Computed values

Formula	Symmetry	Case	Theory	Remark	Enthalpy of formation [eV atom⁻¹]	experimental value
Al₈P₃As₂Sb₃	Pm	-	GGA-PBEsol	-	-0.31	-
orthorhombic lanthanum scandate	-	-	MACE-MPA-0 (machine-learned potential)	-	-3.69	-
Pt₂SnSe₆	P3̄m1	-	optB88-vdW	doubtful: it includes the strain energy of another functional's geometry	-0.32	-
SnHfSe₃Te	Cm	freestanding sheet, 1-layer	LDA	doubtful: it includes the strain energy of another functional's geometry	-0.64	-
scandium tantalate	Pc	-	LDA	-	-3.55	-
WSiC₂	P6₃mc	-	r²SCAN	doubtful: it includes the strain energy of another functional's geometry	0.27	-
In3AlGa2Se6	Cm	-	MACE-MPA-0+D3(BJ) (machine-learned potential)	doubtful: it relaxed to a cell whose proportions differ from the given one's by over 8%	-0.50	-
karrooite (magnesium dititanate)	Cmcm	-	GGA-PBE	-	-3.03	formation enthalpy -2509 kJ/mol, or -3.251 eV/atom (298 K, NIST-JANAF thermochemical tables)
D022 Ni₃Nb	-	-	SevenNet-l3i5 (machine-learned potential)	-	-0.30	Ni3Nb (Pmmn): formation enthalpy -0.3296 eV/atom (powder, calorimetry)
VInC₂	R3m	-	revPBE	doubtful: it includes the strain energy of another functional's geometry	0.64	-
TiHfSe₂Te₂	P2/m	-	GGA-PBE	doubtful: it includes the strain energy of another functional's geometry	-0.99	-
GeAsSe	Pnna	-	vdW-DF-cx	doubtful: it includes the strain energy of another functional's geometry	-0.14	-